First-principles data

Compound & Symmetry & Case & Functional & Remark & Calculated bandgap energy [eV] & experiment \\
\hline
YRh$_{2}$Zn$_{4}$ & P4$_{2}$/mnm & (100) surface plane, 7.4 Å thick & BEEF-vdW & - & 0.00 & - \\
Ag$_{3}$Sb & P6$_{3}$/mmc & - & DFT-HSE06 & - & 0.00 & Ag3Sb (phase not stated): band gap = 0 eV (metallic, no gap) \\
ordered TiNiGe$_{0.5}$Si$_{0.5}$ & Pmc2$_{1}$ & (010) surface plane, 7.0 Å thick & r2SCAN+rVV10 & - & 0.00 & - \\
Ni$_{2}$Cu$_{2}$AlIn$_{2}$ & Amm2 & - & DFT-HSE06 & - & 0.00 & - \\
In4GaP3As2 & Imm2 & - & DFT-r2SCAN & - & 0.61 & - \\
L12 UAl$_{3}$ & - & (111) surface plane, 9.7 Å thick & MS-PBEl & not the ground state & 0.00 & bulk UAl3 (Pm-3m): band gap = 0 eV (a metal, no gap) \\
K2In2IBr5 & P1 & - & DFT-HSE06 & - & 2.11 & - \\
PdAu$_{3}$Cu$_{2}$In$_{3}$ & P$\bar{6}$2m & (10$\bar{1}$0) surface plane, 13.2 Å thick & r2SCAN+SOC & - & 0.00 & - \\
scheelite-type CaMoO$_{4}$ & - & (101) surface plane, 9.5 Å thick & HISS & - & 6.12 & bulk CaMoO4 (I41/a): band gap = 3.87 eV (powder, optical band gap) \\
ordered Hf$_{0.5}$Zr$_{0.5}$Zn$_{2}$ & - & film with its surfaces parallel to the (100) planes, t$_{film}$ ≈ 8 Å, surface ∥ parent {11-20}_hex, Cd replacing the outermost Zn & DFT-PBEsol & - & 0.00 & - \\
MgGa$_{3}$ & Pm$\bar{3}$m & (111) surface plane, 7.2 Å thick & DFT-HSE06 & - & 0.00 & - \\
ordered In$_{0.2}$Al$_{0.8}$As$_{0.6}$Sb$_{0.4}$ & Cm & - & DFT-HSE06 & - & 1.74 & - \\
ordered In$_{0.75}$Ga$_{0.25}$Se & Cm & nanosheet, 2L & HSE06+D3(BJ) & - & 1.87 & - \\
Ni$_{2}$ZnSn$_{3}$Pb & Cm & - & DFT-HSE06 & - & 0.00 & - \\
CuAgZnGeSe$_{4}$ & C2 & - & DFT-HSE06 & - & 0.74 & - \\
Ir & - & (0001) film, about 13 Å thick, with Pd for the outermost Ir & HISS+SOC & - & 0.00 & - \\
MgLaY & - & (100) film, about 8 Å thick, with Zn for the outermost Mg & HSE12s+SOC & - & 0.00 & - \\
LaAl$_{3}$O$_{6}$ & C2/c & (001) surface plane, 5.4 Å thick & HISS & - & 5.75 & - \\
MgMn$_{2}$Rh$_{3}$ & P4/mmm & - & DFT-HSE06 & - & 0.00 & - \\
CaAg2SnS4 & I-42m & (100) surface, 15.3 Å film & DFT-HSE06 & - & 2.27 & - \\
TlPS$_{3}$ & Immm & (110) surface plane, 5.1 Å thick & DFT-PBEsol & - & 1.78 & - \\
Cu$_{3}$BiSe$_{4}$ & Pmm2 & - & DFT-PBEsol & - & 0.00 & - \\
Sc$_{4}$Pd$_{2}$Ag & R$\bar{3}$m & (0001) surface plane, 22.2 Å thick & DFT-HSE06 & - & 0.00 & - \\
Ir4Cu & I4/m & (101) surface, 12.8 Å film & HSEsol & - & 0.00 & - \\
TiNb5Mo6 & Immm & (001) surface, 20.3 Å film & DFT-PBEsol & - & 0.00 & - \\
Li$_{6}$AgPdGa$_{4}$Al$_{6}$ & P$\bar{6}$2m & - & DFT-PBEsol & - & 0.00 & - \\
ordered H$_{3}$In$_{0.5}$Ga$_{0.5}$NF$_{3}$ & Cm & - & r2SCAN+D3(BJ) & - & 5.59 & - \\
MgPbF$_{6}$ & R$\bar{3}$ & (11$\bar{2}$0) surface plane, 8.0 Å thick & HSE12 & - & 5.25 & - \\
Hg$_{2}$ZnSeTe$_{2}$ & Cm & (010) surface plane, 8.8 Å thick & DFT-r2SCAN & - & 1.22 & - \\
LaAs$_{2}$ & P2$_{1}$/c & - & DFT (LDA) & - & 0.00 & - \\
PbSnSSe & R$\bar{3}$m & (10$\bar{1}$0) surface plane, 6.0 Å thick & HISS & - & 1.32 & - \\
ordered GeS$_{0.2}$Se$_{0.6}$Te$_{0.2}$ & R3m & (11$\bar{2}$0) surface plane, 7.9 Å thick & HISS & - & 1.46 & - \\